formula; space group; system; theory; V/N [Å3/atom]; measured
Sc5IrIn4; P4/mmm; (001)-plane biaxial strain: -1%; r²SCAN; 21.2; -
Ta2Nb5; I4/mmm; (001)-plane biaxial strain: +1%; r²SCAN; 18.2; -
hafnium triselenide (HfSe3); Cmcm; (010)-plane biaxial strain: -0.5%; rev-vdW-DF2; 23.5; -
Pb2CdZnSe4; P3m1; -; PBEsol; 30.7; -
InAlAs2; P3m1; (11-20)-plane biaxial strain: -3%; r²SCAN; 24.6; -
CoCuAl2; I4/mmm; +1% axial strain in the [110] direction; EAM (force field); 13.4; -
δ-AuSn; P63/mmc; -; PET-OMAD-S (machine-learned potential); 22.5; volume 22.35 Å³/atom (diffraction)
C4H8Cl2N8Zn; P21/c; under 6 GPa; r²SCAN+D3(BJ); 9.3; C4H8Cl2N8Zn (P21/c) at ambient pressure: volume 12.12 Å³/atom (293 K, diffraction)